Simulation summary

Crystal; Symmetry; System; expt.; Functional; Remark; Result
ScHf5Si4; P4/m; (201) surface; -; r2SCAN; -; vacuum work function 4.18 eV
ScInS3; Cmc21; bands: r2scan, direction: fastest, kelvin: 300, field: 100, length: 50; -; Monte Carlo on r2SCAN's valleys; still rising where the simulation ends; peak electron drift velocity 0.407 10⁷ cm/s
cubic ZnTe; -; -; thermal conductivity = 18 W/(m K) (300 K); Boltzmann equation in r2SCAN+rVV10; -; "ratio of coherence conductivity κ_c to total lattice thermal conductivity κ_L at 300 K (BTE with the r2SCAN functional) 0.72 %; max-to-min anisotropy ratio of the phonon thermal conductivity at 300 K from r²SCAN BTE calculations 1.00; lattice thermal conductivity along the least conductive direction at 300 K (BTE, r2SCAN) 20.38 W/(m·K); average phonon broadening relative to mode frequency at 300 K from the BTE with the r2SCAN functional 1.07 %; direction-averaged lattice thermal conductivity κ_L at 300 K from dispersion-corrected r2SCAN 20.4 W/(m·K)"
orthorhombic Tb3MoB7; Cmcm; -; -; r2SCAN; 4f moments left out; magnetic moment per atom 0.00 μB per atom
monoclinic MgB2O4; C2/c; -; -; HSE06 with spin-orbit coupling; -; computed energy gap 8.87 eV
tetragonal NdAlGe; I41md; -; -; r2SCAN; -; K_0 83 GPa
orthorhombic Hf2TiO6; Pbcn; temperature: 300, grain: 20; -; r2SCAN; -; κ_L along c at 300 K (r2SCAN-BTE) 4.49 W/(m·K)
tetragonal Ca2GeSiN4; I-42m; -; -; r2SCAN; -; "crystallographic density D_x 3.76 g/cm³; energy above the convex hull of competing phases 361 meV per atom; cohesive energy 4.75 eV atom⁻¹"
LiCuO; I4/mmm; -; formation enthalpy = -391.9 kJ/mol (powder, 298 K, oxide melt drop solution calorimetry); HSE06; -; E_form -1.26 eV atom⁻¹
M'-type TmTaO4; -; -; -; HSE06; 4f levels left out; "computed smallest direct band-gap energy E_g,dir 6.10 eV; computed band gap with SOC 5.65 eV"
orthorhombic ZnInON; Pca21; -; -; HSE06; -; "HSE06 Fermi surface complexity factor for electrons 0.9; smallest principal electron effective mass (HSE06) 0.14 m_0; effective mass m* of electrons along the axis of largest mass from the HSE06 hybrid functional 0.16 m_0; assured Fermi surface complexity factor for electrons from HSE06 0.9; assured HSE06 electron DOS effective mass 0.14 m_0; HSE06 minimum same-k energy spacing from the lowest conduction band to the next near the conduction band minimum (up to 5 eV) 3.39 eV"
monoclinic Sr2Cu2NpS5; C2/m; -; -; r2SCAN; the magnetic order is undecided; magnetic moment per atom 0.00 μB per atom
tetragonal KTbTe4; P4/nbm; -; -; r2SCAN; 4f moments left out; magnetic moment per atom 0.00 μB per atom
hexagonal MnPtGa; P63/mmc; -; -; r2SCAN, for the best-conducting or the mean polarisation; above a zero of ε1 at 2.96 eV that is too damped to count; lowest plasmon energy (best-conducting or mean polarization) 14.81 eV
rutile SnO2; -; -; highest zone-centre phonon = 782 cm⁻¹ (rutile, single crystal, B2g, Raman active); r2SCANh; without LO-TO splitting; highest optical phonon frequency at Γ 782 cm^-1
orthorhombic Nd3NSe3; Pnma; -; -; r2SCAN+rVV10; -; V/N 25.3 Å^3/atom